With PBEsol, we obtain for GeSn2 (P3m1) (+4.5% uniaxial strain along [0001], other dimensions held) (remark: without LO-TO splitting) a highest zone-center phonon of 204 cm-1. With r²SCAN, we obtain for SnHgAg₂S₂Se₂ (Fmm2, no. 42) (remark: doubtful: the gap is so narrow that the bands may be crossed or inverted) a theoretical band gap of 0.04 eV. Calculations on Zn₄VTi (F4̄3m, no. 216) with MACE-MPA-0 (machine-learned potential) (remark: not the ground state) yield a shear modulus (Hill average) of 68.32 GPa, a Young's modulus (Hill average) of 173.4 GPa, an elastic constant C11 of 223.0 GPa, an elastic constant C12 of 75.95 GPa, an elastic constant C44 of 65.06 GPa and a Poisson's ratio (Hill average) of 0.269. Calculations on RuZn2Al6 (P-62m) with r2SCAN+SOC yield a formation energy of -0.20 eV/atom. Calculations on Sn₂TeS₂ (C2/m, no. 12) with rVV10 yield a transverse speed of sound in a polycrystal of 1.601 km/s and an elastic Debye temperature of 178.0 K. With PBEsol, we obtain for Ba₃AsBr₃ (Pm3̄m, no. 221) an elastic constant C44 of 9.40 GPa, a Poisson's ratio (Hill average) of 0.269, a longitudinal speed of sound in a polycrystal of 3.378 km/s, a transverse speed of sound in a polycrystal of 1.899 km/s and an elastic Debye temperature of 184.5 K. Calculations on SrKSb (F4̄3m, no. 216) with PBEsol (remark: without LO-TO splitting) yield a highest zone-center phonon of 131 cm-1. Calculations on Mo₂NbCN₂ (Amm2, no. 38) with HSE06 (remark: doubtful: it includes the strain energy of another functional's geometry) yield a formation energy of -0.64 eV/atom. With HSE06, we obtain for magnesium germanium nitride (MgGeN₂) (R3̄m, no. 166) a volume of 13.9 Å³/atom. With WC, we obtain for CuYTeS (Cm, no. 8) a hole mass (harmonic mean over directions) of 0.250 m_e. With HSE06, we obtain for dinickel boride (Ni₂B) (I4/mcm, no. 140) (uniaxial strain ε = -1.2% along [001]) a volume of 8.5 Å³/atom. Measurements on unstrained Ni2B (I4/mcm) find a volume of 8.82 Å³/atom (diffraction). With PET-OMAD-S (machine-learned potential), we obtain for Sn₄CGe₃ (P3m1, no. 156) a volume of 24.9 Å³/atom. Calculations on Mg₅CaP₄ (P3̄m1, no. 164) with r²SCAN yield a hole mass (harmonic mean over directions) of 0.362 m_e. With PBEsol, we obtain for Pb₃HgS₃Se (R3m, no. 160) a lowest optical phonon at the zone centre (negative if imaginary) of 39.49 cm⁻¹. With HSE06, we obtain for SnTi₂ (I4/mmm, no. 139) (in the Hf₂Sn lattice) a density of states within about 0.2 eV of the Fermi level of 1.015 states/eV per atom and a mean Fermi velocity of 1.941 10⁵ m/s. With r²SCAN, we obtain for SnAg₂Sb₂ (R3̄m, no. 166) a volume of 24.6 Å³/atom. Calculations on LaAt₃ (Cmcm, no. 63) with r2SCAN+D3(BJ)-ATM (remark: doubtful: it includes the strain energy of another functional's geometry) yield a formation energy of -1.81 eV/atom. With r²SCAN, we obtain for Ti5Cu (Cmmm) (on the lattice of V5Cu) (remark: without LO-TO splitting) a highest zone-center phonon of 324 cm-1. With HSE06, we obtain for Pt4Au (I4/m) (remark: doubtful: it relaxed to a cell whose proportions differ from the given one's by over 8%) a density of states within about 0.2 eV of the Fermi level of 0.577 states/eV per atom. With PBEsol, we obtain for Nb₃V₂Zr (Imm2, no. 44) a density of states within about 0.4 eV of the Fermi level of 1.448 states/eV per atom and an energy of mixing from VNb and ZrNb in the Fd-3m structure of 31.49 meV/atom. With HSE06, we obtain for herzenbergite (stannous sulfide) (remark: doubtful: the result may owe much to the strain of another method's geometry) a theoretical band gap of 1.35 eV. In experiments on it, the band gap is 1.1 eV (herzenbergite, indirect). Calculations on RuNb (Pmmn, no. 59) with optB88-vdW yield a density of states within about 0.4 eV of the Fermi level of 1.207 states/eV per atom. With optB86b-vdW+SOC, we obtain for AlTi₂Sb₃ (P4̄m2, no. 115) a density of states within about 0.2 eV of the Fermi level of 0.509 states/eV per atom. With PET-OMat-S (machine-learned potential), we obtain for PtSr₄ (P2/m, no. 10) a volume of 46.2 Å³/atom.